r2SCAN predicts that B11 TiAg [P4/nmm] (+2.4% shear strain between [100] and [001]) (remark: without LO-TO splitting) has a top optical phonon of 302 cm-1.
PET-OMat-S (machine-learned potential) gives Cd4SSeTe2 [R3m] an elastic constant C44 of 12.58 GPa, a Poisson's ratio (Hill average) of 0.337, a longitudinal speed of sound in a polycrystal of 3.362 km/s, a transverse speed of sound in a polycrystal of 1.666 km/s and an elastic Debye temperature of 175.3 K.
r2SCAN gives stannite Cu₂CdGeS₄ an energy of formation of -0.5 eV/atom.
B1WC predicts that AgC₂N₃ [No. 62] (-2% uniaxial deformation along [001]) has a computed smallest direct gap of 5.094 eV.
LDA predicts that Y3PbC [Pm-3m] has a density of states within about 0.2 eV of the Fermi level of 0.429 states/eV per atom.
PBEsol gives Fe₈Co₂InSn [No. 139] a bulk modulus of 165 GPa.
HSE06 gives perovskite KZnF3 [Pm-3m] (at 15 GPa) a volume of 12 Å³/atom. Experiment gives KZnF3 (Pm-3m) at ambient pressure a volume of 13.29 Å³/atom (diffraction).
MS2 predicts that SrInClBr₂ [No. 11] ((001) plane strained biaxially by +2.4%) has a computed band gap of 3.1 eV.
HSE12 predicts that Cs₂WO₄ [No. 121] has a computed band gap of 6.1 eV.
r2SCAN predicts that Cu₂TlAlSeS₃ [No. 1] has an energy of formation of -0.6 eV/atom.
r2SCAN+SOC predicts that Pb₂IrRhN₂ [No. 47] has an energy of formation of 0.5 eV/atom.
PBEsol predicts that Sc₂GeSe [No. 166] (under +1.12% shear between [0001] and [11̄00]) has a density of states within about 0.2 eV of the Fermi level of 0.247 states/eV per atom, a mean Fermi velocity of 5.107 10⁵ m/s, an energy relative to the unstrained cell of 0.542 meV/atom and a shear stress of 0.773 GPa.